How well do first-principles methods describe pyrochlore Ho2Mn2O7?

Lattice constant a. In the lab it is 9.905 Å (powder). Calculations give 9.996 Å with PBE+U.